First-principles data

Within PBE, PbTi2ZrS6 in P4/mmm, tetragonal is found to have a mean atomic volume of 20.3 Å³ per atom.

Within PBEsol, TiCoAgAl in P4mm (-3.6% biaxial strain in the (001) plane) is found to have a lowest optical-branch frequency at the BZ center (negative for an imaginary mode) of 97.41 cm-1.

HfTiO4 in Cmmm was studied in GW (G0W0@LDA), where its computed Eg equals 3.82 eV. Measurements on HfTiO4 (orthorhombic, Pbcn) find an optical gap of 3.42 eV (film, annealed, indirect allowed transition, XPS Hf:Ti 0.38:0.62, optical absorption).

Within PET-OMAD-S+D3(BJ) (machine-learned potential), MgCd2Zn3Se6 in P31m, trigonal (-1.2% uniaxial strain along [1-100]) is found to have a strain energy per atom of 0.591 meV per atom and a tension-positive uniaxial stress of -0.657 GPa.

Within PBEsol, PtNiAl3 in P3m1, trigonal is found to have a density of states N(E) averaged over approximately EF ± 0.2 eV of 0.210 states/eV per atom.

TiNbRu2 in P4/mmm was studied in MACE-MPA-0 (machine-learned potential), where its VRH shear modulus G equals 72.50 GPa, its Hill-averaged Young's modulus equals 196.1 GPa, its C11 equals 363.6 GPa, its C12 equals 119.2 GPa, its C13 equals 175.3 GPa and its C33 equals 326.3 GPa.

bcc Bi was studied in PBE, where its B0 equals 53 GPa. Experiment gives Bi (trigonal, R-3m) a bulk modulus of 32.7 GPa (single crystal, 295 K, Reuss value from single-crystal elastic constants).

Within PBEsol, Tl2Te5 in I4/m is found to have a B0 of 19 GPa.

Within PET-OMat-S (machine-learned potential), PbSO3 in P21/m, monoclinic (-2% uniaxial strain along [001]) is found to have a strain energy per atom of 0.906 meV per atom and a tension-positive uniaxial stress of -0.961 GPa.

RuNiGeSi in P21/m (on the lattice of CoNiGeSi) was studied in PBEsol, where its computed Eg equals 0.00 eV.

Re4S2Se3Te3 in P3m1 was studied in optB88-vdW (remark: doubtful: it includes the strain energy of another functional's geometry), where its formation energy equals 0.02 eV per atom.

TiMo in Cmmm, orthorhombic (+3% uniaxial strain along [001]) was studied in r²SCAN (remark: without LO-TO splitting), where its highest phonon wavenumber at q = 0 (without LO–TO splitting) equals 233 cm-1.

LiLaSnP2 in Pmmm was studied in PBE, where its mass density equals 5.087 g/cc, its average nearest-neighbor distance ⟨dNN⟩ equals 2.696 angstrom, its lattice parameter along the a axis equals 4.082 angstrom, its unit cell dimension b equals 4.110 angstrom, its lattice constant c equals 6.353 angstrom and its mean Sn-site bond distance (CN = 8) equals 2.891 angstrom.

chalcopyrite MgSiP2 in I-42d (-0.8% uniaxial strain along [001]) was studied in PBEsol, where its mean atomic volume equals 20.7 Å³ per atom. In the lab, unstrained MgSiP2 (I-42d) shows a volume of 20.65 Å³/atom (diffraction).

Within PBE, K2Sn2AsSb in P3m1, trigonal (+1% uniaxial strain along [1-100]) is found to have a strain energy per atom of 0.401 meV per atom and a tension-positive uniaxial stress of 0.368 GPa.

Sc2NbVAl4Sb4 in C222, orthorhombic (+0.8% biaxial strain in the (010) plane) was studied in PBE, where its density of states N(E) averaged over approximately EF ± 0.4 eV equals 0.542 states/eV per atom.

Within PBE+D3(BJ), CrBr2 in P-1, triclinic (+1% biaxial strain in the (001) plane, other dimensions held) (remark: doubtful) is found to have an average electron effective mass of 1.17 m₀.

Bi2FeAlO6 in R3 (+2% biaxial strain in the (0001) plane) was studied in MACE-MPA-0 (machine-learned potential) (remark: not the ground state), where its strain energy per atom equals 9.084 meV per atom and its mean in-plane stress σ∥ (positive = tensile) equals 5.783 GPa.

Within PET-MAD-S 1.6+D3(BJ) (machine-learned potential), AlN in Fm-3m (-2% biaxial strain in the (001) plane) is found to have a lowest optical-branch frequency at the BZ center (negative for an imaginary mode) of 387.8 cm-1.

TiTaN2 in P4/mmm, tetragonal was studied in PBE, where its density of states N(E) averaged over approximately EF ± 0.2 eV equals 0.466 states/eV per atom and its relative energy vs. the R-3m polymorph equals -4.50 meV per atom.

ZrNbTi2O8 in C222, orthorhombic was studied in PBE, where its maximum local spin moment equals 0.239 μ_B.

Within PW91, ZrCoGeSi in Pm, monoclinic is found to have a computed Eg of 0.00 eV.

Within PBE+U, LiNiAsO4 in Pnma is found to have a lattice parameter along the a axis of 10.43 angstrom, a unit cell dimension b of 5.983 angstrom and a lattice constant c of 4.924 angstrom.

Within rev-vdW-DF2, ZnO in P63/mmc, hexagonal (remark: doubtful) is found to have a mean atomic volume of 14.5 Å³ per atom. Measurements on ZnO (P63mc) find a volume of 11.90 Å³/atom (298 K, diffraction).